Calculated properties

V11Mn in Immm by GGA-PBEsol (remark: without LO-TO splitting) → highest-frequency Γ mode without LO–TO splitting 290 cm⁻¹
rhombohedral Co2Cu5 in R-3m by EAM (force field) (remark: without LO-TO splitting) → highest-frequency Γ mode without LO–TO splitting 294 cm⁻¹
orthorhombic Zn2CdTe3 in Cmc21 by Stillinger-Weber (force field) (remark: without LO-TO splitting) → highest-frequency Γ mode without LO–TO splitting 273 cm⁻¹
C6Cl4O2 in P21/c by rVV10 (remark: without LO-TO splitting) → highest-frequency Γ mode without LO–TO splitting 1631 cm⁻¹; vs lab value: highest zone-centre phonon = 1690 cm⁻¹ (powder, FTIR absorption)
rhombohedral Ta7Pd6 in R-3m by MACE-MPA-0 (machine-learned potential) (remark: without LO-TO splitting) → highest-frequency Γ mode without LO–TO splitting 316 cm⁻¹
Mo2IrO6 in P-3m1 by GGA-PBEsol (remark: not the ground state; without LO-TO splitting) → highest-frequency Γ mode without LO–TO splitting 595 cm⁻¹
Ni2SiGe in Fm-3m, at 12 GPa by r2SCAN meta-GGA (remark: without LO-TO splitting) → highest-frequency Γ mode without LO–TO splitting 264 cm⁻¹
hexagonal Co2Au2GaSb in P-6m2 by SevenNet-l3i5 (machine-learned potential) (remark: without LO-TO splitting) → highest-frequency Γ mode without LO–TO splitting 196 cm⁻¹
triclinic C6H2B2Cl2O4 in P-1, pressure: 2 GPa by HSE06+D3(BJ) (remark: without LO-TO splitting) → highest-frequency Γ mode without LO–TO splitting 3305 cm⁻¹
CuFeBi in P4/nmm by r2SCAN meta-GGA (remark: without LO-TO splitting) → highest-frequency Γ mode without LO–TO splitting 220 cm⁻¹
tetragonal Ti3Co4 in I4/mmm by PET-OMat-S (machine-learned potential) (remark: without LO-TO splitting) → highest-frequency Γ mode without LO–TO splitting 272 cm⁻¹
trigonal SnPdTe3Se in P3m1 by PET-OMAD-S (machine-learned potential) (remark: without LO-TO splitting) → highest-frequency Γ mode without LO–TO splitting 183 cm⁻¹
PbHg3SeTe3 in Pmm2 by GGA-PBEsol (remark: without LO-TO splitting) → highest-frequency Γ mode without LO–TO splitting 143 cm⁻¹
rhombohedral NbMo6 in R-3m by MACE-MPA-0 (machine-learned potential) (remark: without LO-TO splitting) → highest-frequency Γ mode without LO–TO splitting 245 cm⁻¹
orthorhombic ordered Mg0.5Hg0.5Se0.5Te0.5 in Pmm2, at the lattice parameters of CdHgSeTe by PET-OMat-S (machine-learned potential) (remark: without LO-TO splitting) → highest-frequency Γ mode without LO–TO splitting 235 cm⁻¹
AgAl2AsSe2 in I-4m2 by PET-OMat-S (machine-learned potential) (remark: without LO-TO splitting) → highest-frequency Γ mode without LO–TO splitting 381 cm⁻¹
tetragonal MnAlSn in P4/nmm by GGA-PBEsol (remark: without LO-TO splitting) → highest-frequency Γ mode without LO–TO splitting 310 cm⁻¹
tetragonal Nb2Ir2GaBi in I-42d by MACE-MPA-0 (machine-learned potential) (remark: without LO-TO splitting) → highest-frequency Γ mode without LO–TO splitting 199 cm⁻¹
orthorhombic BaNiPb2 in Cmcm by HSE06 hybrid DFT (remark: without LO-TO splitting) → highest-frequency Γ mode without LO–TO splitting 167 cm⁻¹
tetragonal ordered FeRh2In0.5Ga0.5 in P4/mmm by SevenNet-l3i5 (machine-learned potential) (remark: without LO-TO splitting) → highest-frequency Γ mode without LO–TO splitting 243 cm⁻¹
trigonal NaIrS2 in P-3m1 by vdW-DF-cx (remark: without LO-TO splitting) → highest-frequency Γ mode without LO–TO splitting 343 cm⁻¹
monoclinic Rh4NiPtAl6 in C2/m by MACE-MPA-0 (machine-learned potential) (remark: without LO-TO splitting) → highest-frequency Γ mode without LO–TO splitting 328 cm⁻¹
monoclinic WTaMoNi5 in Cm by r2SCAN meta-GGA (remark: without LO-TO splitting) → highest-frequency Γ mode without LO–TO splitting 269 cm⁻¹
cubic CoPt7 in Fm-3m by r2SCAN meta-GGA (remark: without LO-TO splitting) → highest-frequency Γ mode without LO–TO splitting 206 cm⁻¹
tetragonal ScPtAg2 in P4/mmm by SevenNet-0 (machine-learned potential) (remark: without LO-TO splitting) → highest-frequency Γ mode without LO–TO splitting 184 cm⁻¹
tetragonal Sc5PdGe4 in P4/mmm by PET-OMat-S (machine-learned potential) (remark: without LO-TO splitting) → highest-frequency Γ mode without LO–TO splitting 226 cm⁻¹
Zr2Ni4ZnAl in P-3m1 by HSE06 hybrid DFT (remark: without LO-TO splitting) → highest-frequency Γ mode without LO–TO splitting 348 cm⁻¹
orthorhombic ordered Cu2MgSi0.5Ge0.5S4 in Amm2 by SevenNet-l3i5 (machine-learned potential) (remark: without LO-TO splitting) → highest-frequency Γ mode without LO–TO splitting 480 cm⁻¹
In2SnF6 in C2/m by PET-OMat-S (machine-learned potential) (remark: without LO-TO splitting) → highest-frequency Γ mode without LO–TO splitting 500 cm⁻¹
tetragonal magnesium difluoride, (110)-plane biaxial strain: +2% by r2SCAN meta-GGA (remark: without LO-TO splitting) → highest-frequency Γ mode without LO–TO splitting 502 cm⁻¹; vs lab value: unstrained MgF2 (P42/mnm): highest zone-centre phonon = 515 cm⁻¹ (polarized Raman scattering at room temperature)
rhombohedral Al6Sn5 in R-3c by MACE-MPA-0 (machine-learned potential) (remark: without LO-TO splitting) → highest-frequency Γ mode without LO–TO splitting 262 cm⁻¹
cubic Mo12IrPt3 in Fm-3 by SevenNet-0 (machine-learned potential) (remark: without LO-TO splitting) → highest-frequency Γ mode without LO–TO splitting 224 cm⁻¹